InFe3O6 (space group R3), +3% biaxial strain in the (0001) plane by PET-OMat-S (machine-learned potential) → energy relative to the unstrained cell 20.16 meV/atom, mean in-plane stress, positive in tension 9.392 GPa
WTaTe$_{4}$ (space group No. 187) by rev-vdW-DF2 → density of states within about 0.2 eV of the Fermi level 0.545 states/eV per atom, shear modulus (Hill average) 27.65 GPa, Young's modulus (Hill average) 67.07 GPa, elastic constant C11 116.2 GPa, elastic constant C12 33.23 GPa, elastic constant C13 12.86 GPa
SnSb$_{2}$S$_{2}$Te$_{2}$ (space group No. 160), (0001) biaxial strain, ε$_{∥}$ = +2.4%, ε$_{⊥}$ = 0 by rev-vdW-DF2 → mean distance to the nearest neighbour 2.899 Å, shortest distance from S to its first shell of neighbours 2.769 Å, longest distance from S to its first shell of neighbours 3.243 Å
VWN$_{2}$ (space group No. 166), at the lattice parameters of TiWN$_{2}$ by PW91 → density of states within about 0.2 eV of the Fermi level 0.920 states/eV per atom, mean Fermi velocity 3.577 10⁵ m/s, spin polarisation near the Fermi level 42.93 %, largest spin moment on one atom 1.169 μB
CsBiTi$_{2}$O$_{6}$ (space group No. 123) by PBE → formation energy -2.27 eV per atom
AgScSe$_{2}$ (space group No. 141) by PBE → volume 22.7 Å³ per atom
ZnCdGa$_{4}$O$_{8}$ (space group No. 216), ε$_{biax}$ = -3% in the (001) plane by GFN1-xTB (tight binding) → energy relative to the unstrained cell 6.476 meV/atom, mean in-plane stress, positive in tension -3.045 GPa
CdZnSSe (space group No. 8), ε$_{biax}$ = -3% in the (010) plane by Stillinger-Weber (force field) → volume 22.9 Å³ per atom
Ge$_{9}$Si$_{2}$C$_{5}$ (space group No. 6), pressure: 12 GPa by PBEsol+SOC → density of states within about 0.4 eV of the Fermi level 0.263 states/eV per atom
Sr$_{2}$HfZrO$_{6}$ (space group No. 127) by PBEsol (remark: doubtful: it includes the strain energy of another functional's geometry) → energy relative to the I4/m order 0.124 meV/atom
YTaAg$_{3}$Ga$_{3}$ (space group No. 115), ε$_{biax}$ = +1.5% in the (110) plane by PET-OMAD-S (machine-learned potential) → volume 18.1 Å³ per atom
Pd by r2SCAN → elastic constant C44 61.28 GPa, Poisson's ratio (Hill average) 0.397, longitudinal speed of sound in a polycrystal 4.523 km/s, transverse speed of sound in a polycrystal 1.871 km/s, elastic Debye temperature 255.7 K [experiment: C44 71.7 GPa (at room temperature, on a single crystal), Poisson's ratio 0.393 (polycrystal, static optical interferometry), longitudinal speed of sound 4.64 km/s (cubic, 0 K), transverse speed of sound 1900 m/s (fcc), Debye temperature 275 K (fcc, 298 K, calorimetric)]
orthorhombic Li$_{2}$NiO$_{2}$ by PBEsol → bulk modulus 106 GPa
Sb$_{8}$Se$_{6}$Te$_{5}$S, 2D sheet, biaxial in-plane strain ε = +3% by HSE06@PBE (remark: doubtful) → ionization potential 4.88 eV
SrGeSe$_{3}$ (space group No. 155) by PW91 (remark: doubtful) → density of states within about 0.2 eV of the Fermi level 0.335 states/eV per atom
CuInSe2 (space group I41/amd) by PBEsol → volume 19.9 Å³ per atom [experiment: CuInSe2 (I-42d): volume 24.24 Å³/atom (diffraction)]